Calculated properties

1. cubic PtGeTe(001) surface (P213), 9.4 Å thick: DFT-PBEsol electron affinity χ 4.7 eV
2. tetragonal CaY8(110) surface (I4/mmm), 22.6 Å thick: DFT-r2SCAN density of states within about 0.2 eV of the Fermi energy 1.963 states/eV per atom
3. Zr2Ni3Sn2 (R3m), (11-20) surface, 4.3 Å film: DFT-HSE06 density of states within about 0.2 eV of the Fermi energy 0.777 states/eV per atom
4. Ni2AuSn4 (R-3m), (10-11) surface, 10.9 Å film: SG4 (remark: doubtful: it includes the strain energy of another functional's geometry) E_surf 0.9 J/m^2
5. tetragonal Cu3VS4 (I-42m), neutral copper monovacancy (site 1 of 2), relative to the pure elements, supercell of 32 atoms: revTPSS (remark: doubtful: it includes the strain energy of another functional's geometry) defect formation enthalpy ΔHf 0.5 eV
6. tetragonal SrCaCr2O8 (I-4m2): PET-MAD-S 1.6 (machine-learned potential) elastic tensor component C44 28.69 GPa, Poisson's ratio (Voigt–Reuss–Hill average) 0.337, longitudinal acoustic velocity (polycrystalline average) 5.558 km s⁻¹, polycrystalline transverse sound velocity 2.756 km s⁻¹, Debye characteristic temperature from elastic data 377.4 K
7. orthorhombic LuCuPbSe3 (Cmcm): HISS V/N 24 Å³/atom
8. monoclinic Mg2YGa4(001) surface (C2/c), 14.4 Å thick: PET-OMat-S (machine-learned potential) E_surf 0.8 J/m^2
9. NiAs-type SnCu (P63/mmc), antimony atom occupying a copper lattice site, on 1 of 16 sublattice sites: MACE-MPA-0 (machine-learned potential) substitutional energy 0.7 eV
10. tetragonal NbAu(110) surface (P4/mmm), 12.0 Å thick: DFT-PBEsol computed VBM–CBM gap 0.0 eV
11. Ir4Si5 (P21/m), Sn substituting for Ir (next to 3 Ir and 7 Si), 1 in 16: PET-OMAD-S (machine-learned potential) substitutional energy 3.5 eV
12. monoclinic InGaAl4Sb4As2 (Cm): PET-OMAD-S (machine-learned potential) V/N 28 Å³/atom
13. triclinic silicon(IV) oxide (P1), neutral silicon monovacancy (site 3 of 3), 48 atoms/cell: DFT-HSE06 average outward breathing displacement of the defect's nearest neighbours -0.109 Å, maximum host-atom displacement 1.195 Å
14. monoclinic LiBa2GaS4 (P21/m), arsenic atom occupying a sulfur lattice site (site 1 of 3), on 1 of 16 sublattice sites: DD-PBE0 computed largest gap near EF 1.843 eV, computed HOMO-LUMO gap 1.843 eV, net spin magnetisation per cell 1 Bohr magnetons, maximum local spin moment 0.350 Bohr magnetons [lab value: undoped LiBa2GaS4 (P21/m): band gap 3.54 eV (diffuse reflectance)]
15. hexagonal Rh2Zn4GeSi (P-6m2): r²SCAN+SOC density of states within about 0.2 eV of the Fermi energy 0.180 states/eV per atom
16. HfNbN2 (Pbcm): DFT-HSE06 (remark: doubtful: it includes the strain energy of another functional's geometry) E_f -1.5 eV per atom